Computed values

Task: estimate the DFT (LDA) result for AuMg5 [R32].
Answer: cell volume per atom 19.1 A^3/atom

Task: estimate the MACE-MPA-0 (machine-learned potential) result for Ba2ScTaO6 [P4/mmm].
Answer: cell volume per atom 14.5 A^3/atom

Task: estimate the DFT-PBEsol result for CuTiO2 [R-3m].
Answer: cell volume per atom 11.0 A^3/atom

Task: estimate the DFT-r2SCAN result for GeHf2O6 [P-3m1].
Answer: electron band mass 0.90 m0

Task: estimate the PET-OMat-S (machine-learned potential) result for AgAuSn2 [P-3m1].
Answer: cell volume per atom 24.1 A^3/atom

Task: estimate the PW91 result for MgO [Fm-3m].
Answer: theoretical band gap 4.28 eV
In the lab, it shows a band gap of 7.83 eV (rock salt).

Task: estimate the PET-MAD-S 1.6 (machine-learned potential) result for bcc strontium (biaxial ε∥ = +0.8%, (001) plane).
Answer: elastic strain energy 0.051 meV/atom and average in-plane stress (tensile positive) 0.031 GPa

Task: estimate the DFT-PBEsol result for Al2InSb3 [P3m1] (under uniaxial strain of +1% in the [0001] direction, other dimensions fixed).
Answer: theoretical band gap 0.56 eV